Calculated properties

According to LDA+U, the (100) surface of ordered Zr₀.₅Ti₀.₅O₂ (Pmma) (9.7 Å thick film) has an electron affinity of 4.0 eV.
In experiments on Y2O3 (Ia-3), the electron affinity is 1.84 eV. At the GGA-PBEsol level, the (11-20) surface of A-type Y2O3 (P-3m1) (5.5 Å film) shows an electron affinity of 1.7 eV.
According to GGA-PBEsol, the (110) surface of ordered Sc₀.₈In₀.₂N (I4/mmm) (9.0 Å thick film) has an electron affinity of 3.1 eV.
At the GGA-PBE level, a 2D sheet of Sb₂Se₂S (remark: doubtful) shows an electron affinity of 4.5 eV.
According to HSE, the (001) surface of tetragonal γ-LiAlO₂ (14.1 Å thick film) has an electron affinity of 2.0 eV.
Measurements on the (110) surface of ZnS (F-43m) find an electron affinity of 3.8 eV ((110) face, photoemission ionisation energy minus band gap). According to r2SCAN+rVV10, the (110) surface of zinc-blende ZnS (F-43m) (9.5 Å thick film) has an electron affinity of 3.4 eV.
At the SCAN level, the (0001) surface of hexagonal diamond Si (P63/mmc) (19.1 Å film, hydrogen-capped) shows an electron affinity of 3.8 eV.
Measurements on AlN (phase not stated) find an electron affinity of 1.9 eV (clean surface, approximate). According to PBEsol+D3, the (001) surface of AlN (Fm-3m) (10.1 Å thick film) has an electron affinity of 1.4 eV.